Computed values

Within LDA, V2RhC (R3m) is found to have a volume of 11 Å³ per atom.
Within PBEsol, trigonal PbZn<sub>3</sub>S<sub>3</sub>Te (P3m1, trigonal) is found to have a volume of 24 Å³ per atom.
Within SOGGA, TaNbSi3As (Cm) is found to have a volume of 16 Å³ per atom.
hexagonal LiSrP (P6<sub>3</sub>/mmc, hexagonal) was studied in r2SCAN, where its volume equals 22 Å³ per atom.
Within PBEsol+D3(BJ)-ATM, full-Heusler HfPd<sub>2</sub>Sn is found to have a volume of 17 Å³ per atom.
orthorhombic Ta<sub>3</sub>As<sub>5</sub> (Cmcm, orthorhombic) was studied in optB88-vdW (remark: doubtful: this method may have relaxed the cell to another structure than the given one), where its volume equals 22 Å³ per atom.
Within AM05, A15 Nb<sub>3</sub>Si (Pm-3n, cubic) is found to have a volume of 16 Å³ per atom. In the lab, Nb3Si (Pm-3m) shows a volume of 18.79 Å³/atom (diffraction).
Within PET-MAD-S 1.6 (machine-learned potential), In7N2P4As (R3m) (-2.25% uniaxial strain along [11-20]) is found to have a volume of 23 Å³ per atom.
tetragonal SrO (P4<sub>2</sub>/mnm, tetragonal) was studied in r2SCAN+SOC, where its volume equals 23 Å³ per atom. In the lab, SrO (Fm-3m) shows a volume of 17.01 Å³/atom (diffraction).
Within PBEsol, CsRbZnTe (F-43m) is found to have a volume of 40 Å³ per atom.
rhombohedral Ge<sub>3</sub>SiO<sub>8</sub> (R-3, rhombohedral) was studied in PET-OMat-S (machine-learned potential), where its volume equals 9 Å³ per atom.
CGe2 (I41/amd) was studied in PET-MAD-S 1.6 (machine-learned potential), where its volume equals 15 Å³ per atom.
Within r2SCAN, rhombohedral Zn<sub>4</sub>N<sub>2</sub>BrI (R-3m, rhombohedral) is found to have a volume of 16 Å³ per atom.
tetragonal Nb<sub>10</sub>MnRe (I4/mmm, tetragonal) was studied in MACE-MPA-0 (machine-learned potential), where its volume equals 17 Å³ per atom.
Within HSE06, CrCuTe4 (P2/m) (+3% biaxial strain in the (100) plane) is found to have a volume of 28 Å³ per atom.
CuSnBi (P63mc) (at 4 GPa) was studied in PBEsol, where its volume equals 23 Å³ per atom.
Within r2SCAN+SOC, HgScAu2Si2 (P-6m2) (+4.5% biaxial strain in the (0001) plane) is found to have a volume of 19 Å³ per atom.
Within SevenNet-0 (machine-learned potential), rhombohedral SnSi<sub>7</sub> (R3m, rhombohedral) is found to have a volume of 22 Å³ per atom.
triclinic TlCdInI<sub>3</sub>Br<sub>3</sub> (P1, triclinic) was studied in r2SCAN, where its volume equals 38 Å³ per atom.
Within PET-OMat-S+D3(BJ) (machine-learned potential), orthorhombic Y<sub>2</sub>S<sub>2</sub>BrI (Pmm2, orthorhombic) is found to have a volume of 31 Å³ per atom.
Within HSE12, triclinic Au<sub>5</sub>Sn (P-1, triclinic) is found to have a volume of 18 Å³ per atom. When Au5Sn (R32) is measured, the volume is 17.88 Å³/atom (diffraction).
orthorhombic CdHg<sub>4</sub>Se<sub>3</sub>Te<sub>2</sub> (Imm2, orthorhombic) (+0.8% isotropic strain within the (001) plane) was studied in PET-OMat-S (machine-learned potential), where its volume equals 33 Å³ per atom.
orthorhombic Cu<sub>2</sub>TeS (Cmc2<sub>1</sub>, orthorhombic) was studied in PBEsol, where its volume equals 20 Å³ per atom.
rock salt ZrN (Fm-3m, cubic) (-1.6% isotropic strain within the (111) plane) was studied in HSE06, where its volume equals 12 Å³ per atom. In the lab, unstrained ZrN (Fm-3m) shows a volume of 11.99 Å³/atom (diffraction).